DFT results

crystal & space group & case & method & remark & highest phonon wavenumber at q = 0 (without LO–TO splitting) [1/cm] & experiment \\
\hline
ScInO$_3$ & No. 160 & - & DFT-PBEsol & without LO-TO splitting & 597 & - \\
Pt$_5$Ba$_6$O$_{15}$ & No. 155 & - & SevenNet-0 (machine-learned potential) & without LO-TO splitting & 573 & - \\
CuCoW & No. 107 & - & PET-OMat-S (machine-learned potential) & without LO-TO splitting & 252 & - \\
URhGa$_{5}$ & P4/mmm, tetragonal & ε_[100] = +2.4%, uniaxial & DFT-PBEsol & without LO-TO splitting & 259 & - \\
ZnTiN2 & P3m1 & - & PET-OMat-S (machine-learned potential) & without LO-TO splitting & 688 & - \\
Sn$_4$GaMg$_3$ & No. 47 & - & DFT-PBEsol & without LO-TO splitting & 200 & - \\
dilithium cyanamide (Li$_2$CN$_2$) & No. 139 & - & DFT (LDA) & without LO-TO splitting & 2096 & highest zone-centre phonon 2035 cm⁻¹ (powder, diffuse-reflectance FTIR) \\
Pd$_2$SrSi$_2$ & No. 129 & - & PET-MAD-S 1.6 (machine-learned potential) & without LO-TO splitting & 290 & - \\
AlInPSb & No. 156 & - & BEEF-vdW & without LO-TO splitting & 393 & - \\
Zn$_5$Cu & No. 65 & - & MACE-MPA-0 (machine-learned potential) & without LO-TO splitting & 156 & - \\
neptunium phosphide (NpP) & No. 221 & - & PET-OMat-S (machine-learned potential) & without LO-TO splitting & 183 & - \\
MoCu$_2$Te$_4$ & No. 121 & - & r2SCAN+rVV10 & without LO-TO splitting & 275 & - \\
NbCr$_3$Cu$_2$S$_8$ & No. 166 & - & SevenNet-0 (machine-learned potential) & without LO-TO splitting & 390 & - \\
Mn$_4$MoNb$_5$ & No. 123 & - & PET-OMat-S (machine-learned potential) & without LO-TO splitting & 286 & - \\
Pb3Ag2Zn2P4 & P-3m1 & - & PET-OMat-S (machine-learned potential) & without LO-TO splitting & 256 & - \\
Sr$_2$Ba$_2$NaB$_3$N$_6$ & No. 69 & - & SevenNet-l3i5 (machine-learned potential) & without LO-TO splitting & 1667 & - \\
GaNiSe$_2$ & No. 115 & - & DFT-PBEsol & without LO-TO splitting & 260 & - \\
Ta2Pb & I4/mmm & - & AM05 & without LO-TO splitting & 164 & - \\
PdFe$_3$ & No. 59 & - & EAM (force field) & without LO-TO splitting & 245 & - \\
C$_{18}$H$_{18}$Br$_2$N$_2$O$_2$ & No. 2 & at a pressure of 1 GPa & rVV10 & without LO-TO splitting & 3293 & - \\
Pd$_3$Se$_2$ & No. 155 & - & DFT-HSE06 & without LO-TO splitting & 220 & - \\
Be$_2$CsI$_5$ & No. 5 & - & GAM & without LO-TO splitting & 457 & - \\
Gd$_4$Rb$_3$CsTe$_8$ & No. 166 & - & DFT-HSE06 & without LO-TO splitting & 145 & - \\
Cu$_8$Pt & No. 139 & - & PET-OMat-S (machine-learned potential) & without LO-TO splitting & 229 & - \\
Ag$_3$GeS$_4$ & No. 31 & - & PET-MAD-S 1.6 (machine-learned potential) & without LO-TO splitting & 341 & - \\
C13H12N2O2 & P-1 & at 2 GPa & HSE06+D3(BJ) & without LO-TO splitting & 3264 & - \\
Ag$_2$KCs$_3$P$_2$ & No. 6 & - & PET-MAD-S 1.6+D3(BJ) (machine-learned potential) & without LO-TO splitting & 296 & - \\
Cd3Zn3SeTe5 & P2/m & - & PET-OMAD-S (machine-learned potential) & without LO-TO splitting & 152 & - \\
ZrZn2Sb & I-4m2 & - & PET-OMAD-S (machine-learned potential) & without LO-TO splitting & 205 & - \\
Tl$_2$GeBr$_3$Cl$_2$I & No. 8 & - & PET-OMat-S (machine-learned potential) & without LO-TO splitting & 267 & - \\
Mg2GaBiO6 & R3 & - & vdW-DF2 & without LO-TO splitting & 552 & - \\
Zn$_3$Pt$_2$SrBa & No. 8 & - & PET-OMat-S (machine-learned potential) & without LO-TO splitting & 188 & - \\